Calculated properties

At the LDA level, tetragonal Ba1 La1 O1 (P4/nmm, No. 129) (compare: mixture) shows a volume V calculated within the local density approximation (LDA) of 34.45 Å³ per atom, an energy of formation ΔEf (DFT-LDA) of -1.969 eV per atom and a maximum atomic moment m_max within the LDA of 0.10 μB.
At the LDA level, ZrSi2-type HfSi2 (compare: mixture) shows a volume V calculated within the local density approximation (LDA) of 15.51 Å³ per atom and an energy of formation ΔEf (DFT-LDA) of -0.670 eV per atom. Measurements on it find a volume of 16.23 Å³/atom (diffraction).